Simulation summary

Formula	Symmetry	System	Method	Remark	Result	measured
LiCH3O3	Pna21	-0.5% biaxial strain in the (001) plane	PBE+D3(BJ)	without LO-TO splitting	highest optical phonon frequency at Γ 3387 cm^-1	-
Nb1 Se2 Te2 Y1	P-6m2	-	LDA	-	density of states within about 0.2 eV of the Fermi energy 0.981 states/eV per atom	-
S	Pm-3m	[111] axis strained uniaxially by +1.5%	TPSS	doubtful: the k-mesh, or the interpolation on it, may be too coarse	E_strained − E_unstrained -0.678 meV atom⁻¹; longitudinal stress in uniaxial tension (+) or compression (−) -0.185 GPa	-
4H-Ge	-	-	GFN1-xTB (tight binding)	-	bulk modulus B 70 GPa	Ge (diamond cubic, Fd-3m): bulk modulus = 77 GPa
zincblende CdS	-	-	LDA	-	volume 24.2 Å^3/atom	volume = 24.81 Å³/atom (diffraction)
Al1 O6 Sc1 Y2	R3	-	LDA	-	calculated bandgap 4.55 eV	-
In5 Sn1	R32	+2% (0001) biaxial strain	PBEsol	-	⟨σ∥⟩ (tension positive) 0.787 GPa	-
L12 ZrAl3	Pm-3m	-	PBEsol	-	density of states within about 0.2 eV of the Fermi energy 0.448 states/eV per atom; average Fermi velocity 7.169 10⁵ m/s; G_Hill 71.49 GPa; Hill-averaged Young's modulus 176.2 GPa; elastic stiffness coefficient c11 189.9 GPa; elastic stiffness coefficient c12 69.86 GPa	ZrAl3 (tetragonal, I4/mmm): Young's modulus = 196 GPa